Computed values

Q: What does DFT-PBE give for ordered CsBa1.5Sr1.5 in R3m (+1% uniaxial strain parallel to [0001])?
A: The mean lateral strain ε_lat is -0.088 %.

Q: What does DFT (LDA) give for SnSi3CGe3 in Cm (+0.75% biaxial strain in the (010) plane)?
A: The D(E) averaged from about 0.2 eV below to about 0.2 eV above EF is 0.183 states/eV per atom.

Q: What does r²SCANh give for ordered Sn0.5Si0.5O2 in Cmmm (-3% biaxial strain in (001), no Poisson relaxation)?
A: The theoretical band gap Eg is 4.7 eV.

Task: estimate the PBE+D3(BJ) result for orthorhombic SiS2 (+1.6% (001) biaxial strain) (remark: without LO-TO splitting).
Answer: top zone-centre optical mode 612 cm-1
In the lab, unstrained SiS2 (bulk chain structure of edge-sharing tetrahedra, Ibam) shows a highest zone-centre phonon of 630 cm⁻¹ (Raman).

Q: What does PET-OMAD-S (machine-learned potential) give for NaLaHfSnO6 in I-4 (+0.8% uniaxial strain parallel to [110])?
A: The elastic strain energy is 0.599 meV per atom and the uniaxial normal stress (compression negative) is 1.670 GPa.

Task: estimate the DFT-PBEsol result for Ni4Al3Pt in Im-3m.
Answer: wavenumber of the lowest-lying optical phonon at the Brillouin zone centre (negative if imaginary) -82.23 cm-1

Q: What does DFT-HSE06 give for Ge2Sb2Te5 in Cm (+1% biaxial strain in the (001) plane)?
A: The theoretical band gap Eg is 0.0 eV.
When unstrained Ge2Sb2Te5 (hexagonal, P-3m1) is measured, the optical gap is 0.5 eV.

Q: What does GFN1-xTB (tight binding) give for ordered WS1.75Se0.25 in P3m1 (under 1 GPa)?
A: The electron band mass is 0.62 m_0.

Q: What does DFT-PBE give for LaInSeTe in R3m?
A: The C13 is 21.49 GPa, the C33 is 46.71 GPa, the C44 is 20.89 GPa, the Poisson's ratio (Voigt–Reuss–Hill average) is 0.263, the longitudinal sound velocity vl (polycrystalline) is 3.156 km s⁻¹ and the speed of sound (shear waves, polycrystal) is 1.789 km s⁻¹.

Task: estimate the PET-OMat-S (machine-learned potential) result for Ir2Cu in P4/mmm.
Answer: volume 15 Å3/atom

Q: What does rev-vdW-DF2 give for Ge2Ga2S5 in P-3m1?
A: The volume is 19 Å3/atom.

Task: estimate the AM05+U result for Cu2InScO4 in C2/m.
Answer: electron band mass 0.45 m_0